DFT results

Q: What does PBE0 give for GaPO4 (C2221)?
A: The calculated electronic band gap is 7.38 eV.
When GaPO4 (P3121) is measured, the band gap is 7.1 eV.

Q: What does r2SCAN meta-GGA give for Sr₂CuSn₃ (Cm, No. 8)?
A: The ρ(300 K) is 117.6 micro-ohm cm.

Q: What does DFT (PBEsol) give for NaMgRhH₆ (F4̄3m, No. 216) (remark: without LO-TO splitting)?
A: The maximum zone-center phonon frequency (no LO-TO splitting) is 1969 cm-1.

Q: What does r2SCAN meta-GGA give for germanium (Ge) (R3̄m, No. 166)?
A: The mean atomic volume is 19.2 A^3/atom.
When Ge (Fd-3m) is measured, the volume is 22.64 Å³/atom (298 K, diffraction).